Simulation summary

1. ordered W0.5Mo0.5N in P3m1, trigonal, pressurized to 6 GPa: DFT (r2SCAN) density of states N(E) averaged over approximately E_F ± 0.2 eV 0.305 states/eV per atom
2. Y2CdP2Br2 in R3m, rhombohedral: DFT (r2SCAN) electron effective mass m* 0.26 m₀
3. WMoS4 in R3m, +1% uniaxial strain along [11-20]: SevenNet-l3i5+D3(BJ) (machine-learned potential) energy relative to the unstrained structure 0.790 meV atom⁻¹, uniaxial stress (tension positive) 1.524 GPa
4. ordered ZnS0.25Se0.75 in R3m, rhombohedral: DFT (PBEsol) volume per atom 21.5 Å³/atom
5. zirconium molybdate (ZrMo2O8), sheet: DFT (r2SCAN) valence band maximum below the vacuum level 9.21 eV
6. LuInGa2O6 in P-3m1, trigonal: MACE-MPA-0 (machine-learned potential) elastic stiffness c44 100.5 GPa, ν_H 0.308, longitudinal wave velocity of the polycrystalline aggregate 6.047 km/s, S-wave velocity of the polycrystalline material 3.186 km/s, Debye temperature derived from elastic moduli 462.7 K
7. In5BN6 in P31m, trigonal: DFT (PBEsol) (remark: without LO-TO splitting) highest phonon wavenumber at q = 0 (without LO–TO splitting) 802 1/cm
8. Li3La in P4/mmm, tetragonal: WC (remark: doubtful: it includes the strain energy of another functional's geometry) total-energy difference E − E_Fm-3m 73.22 meV atom⁻¹
9. tetragonal SiS2 in I-42d, -4.5% uniaxial strain along [100], other dimensions held: DFT (r2SCAN) theoretical direct band gap 3.428 eV
10. Sn2Re2S7Se in P3m1: PBE+rVV10L theoretical E_gap 0.00 eV
11. silicon-III: Tersoff (force field) volume per atom 18.3 Å³/atom [experiment: volume 18.26 Å³/atom (diffraction)]
12. wurtzite gallium arsenide: DFT (PBE) volume per atom 24.0 Å³/atom [experiment: GaAs (F-43m): volume 22.59 Å³/atom (diffraction)]
13. Hf3Zr5N8 in P-6m2, +1.5% uniaxial strain along [0001], other dimensions held: DFT-LDA density of states N(E) averaged over approximately E_F ± 0.4 eV 0.268 states/eV per atom, energy relative to the unstrained structure 4.308 meV atom⁻¹, uniaxial stress (tension positive) 8.382 GPa
14. 1T-hafnium diselenide in P-3m1, trigonal, (0001)-plane biaxial strain: +0.8%: PBE+D3(BJ) volume per atom 24.5 Å³/atom
15. Cd2SeTe in R3m, +1.5% biaxial strain in the (0001) plane: DFT (PBE) volume per atom 33.5 Å³/atom
16. Sn2SbVO6 in Amm2, orthorhombic: DFT (r2SCAN) heat of formation -1.64 eV/atom
17. In3GaN3As in P3m1, +1.5% shear strain between [0001] and [11-20]: PET-OMAD-S (machine-learned potential) energy relative to the unstrained structure 0.394 meV atom⁻¹, shearing stress (τ) 0.489 GPa
18. Ta2NbN3 in P-62m, hexagonal, (0001)-plane biaxial strain: -0.5%: PET-MAD-S 1.6 (machine-learned potential) energy relative to the unstrained structure 1.123 meV atom⁻¹, mean biaxial stress (tension positive) -3.374 GPa
19. beta-cristobalite SiO2 in I-42d, +1.5% biaxial strain in the (001) plane, other dimensions held: DFT (PBE) (remark: without LO-TO splitting) highest phonon wavenumber at q = 0 (without LO–TO splitting) 1113 1/cm [experiment: unstrained SiO2 (P42/mnm): highest zone-centre phonon 966.2 cm⁻¹ (Raman)]
20. Cd3Se3O10 in P2_1, monoclinic: DFT (PBEsol) theoretical E_gap 3.16 eV [experiment: band gap 4.39 eV (298 K, UV-vis diffuse reflectance)]
21. Ag5LiF6 in P-3m1, trigonal: RPBE (remark: doubtful: so small a gap may close between the k-points) theoretical E_gap 0.04 eV
22. Mg2CdSn5Se8 in Pm, +0.8% biaxial strain in the (001) plane: DFT (r2SCAN) theoretical direct band gap 0.968 eV
23. ordered Mg0.25Cd0.5Zn0.25O in Pm, monoclinic: MACE-MPA-0 (machine-learned potential) Hill shear modulus 27.99 GPa, E_Hill 76.59 GPa, ν_H 0.368, longitudinal wave velocity of the polycrystalline aggregate 4.952 km/s, S-wave velocity of the polycrystalline material 2.264 km/s, Debye temperature derived from elastic moduli 312.3 K
24. BaCo2Bi2O in P4/mmm, tetragonal: MACE-MPA-0 (machine-learned potential) wavenumber of the lowest-lying optical phonon at the Brillouin zone centre (negative if imaginary) -140.0 1/cm